Computed values

O8TaTi2Y (No. 12) was studied in r2SCAN with spin–orbit coupling, where its VB spin splitting equals 0.00 meV, its valence-band spin-splitting strength α_v equals 0.00 eV Å, its CB spin splitting equals 0.00 meV and its linear spin-splitting coefficient of the conduction band equals 0.00 eV Å. Within DFT (r2SCAN), FeMn5 (No. 65) is found to have a modulus of elasticity in shear of 57.8 GPa, an elastic modulus of 140 GPa, a ν of 0.21, a ρ of 6.77 g/cm^3, a bulk modulus (K) of 81.0 GPa and an elastic anisotropy index Aᵁ of 4.5. Within r2SCAN+rVV10, Cl8Na6Tl (No. 225) is found to have a CBM effective mass of 1.40 m₀. Np2RbS8Sb (No. 8) was studied in r2SCAN+rVV10, where its magnitude of the Sb quadrupole coupling constant equals 286 MHz and its highest ν_NQR(Sb) equals 79.7 MHz. Within r2SCAN+rVV10 shifted to the HSE06 gap, Cs2GdI6Li (No. 225) is found to have a RI (long-wavelength limit) of 1.90, a clamped-ion dielectric permittivity ε(∞) of 3.61, a refractive index n (λ = 589 nm) of 1.95, an Abbe no. of 24, a threshold energy for direct absorption of 1 per micrometer of 3.86 eV and a calculated absorption onset relative to the band gap of 0.07 eV. Within r2SCAN+U, CrO6TeY (No. 163) is found to have a m_e* in the ab plane of 1.2 m₀ and an electron effective mass along [001] of 1.4 m₀. PaHg (P-6m2) was studied in DFT (r2SCAN), where its N_6d(E_F) of Pa in states/(eV·Pa atom) equals 0.63, its N_5f(E_F) of Pa in states/(eV·Pa atom) equals 1.99 and its N_5d(E_F) of Hg in states/(eV·Hg atom) equals 0.028. Co5Fe3 (No. 5) was studied in DFT (r2SCAN), where its ΔH_f equals -0.13 eV atom⁻¹. Within DFT (r2SCAN), Ga5NiZr (No. 123) is found to have a R at λ = 450 nm of 54 %, a R at λ = 550 nm of 53 %, a R at λ = 633 nm of 59 % and a R at λ = 650 nm of 59 %. LaZnGa2 (Pnma) was studied in DFT (r2SCAN), where its plasma frequency ω_p equals 2.86 eV, its v_F,rms equals 4.34 ×10⁵ m/s, its ρ_0λ product equals 28.0 ×10⁻¹⁶ Ω m², its ω_p,min equals 2.34 eV, its ħω_p (max) equals 3.11 eV and its product of resistivity and electron mean free path along the most favourable axis equals 24.1 ×10⁻¹⁶ Ω m². MnSc2Se4 (No. 12) was studied in r2SCAN shifted to the HSE06 gap, where its calculated absorption onset relative to the band gap equals 0.33 eV, its threshold energy for direct absorption of 10 per micrometer equals 2.58 eV, its α at 589 nm (direct transitions only) equals 2.2 per μm and its theoretical maximum power conversion efficiency of a 0.5 μm thick solar cell from direct absorption equals 19.2 %. Within DFT (r2SCAN), DyPd2In (Fm-3m) is found to have a cell volume per atom of 19.1 Å^3/atom. Measurements on DyPd2In (Fm-3m) find a volume of 18.97 Å³/atom (diffraction).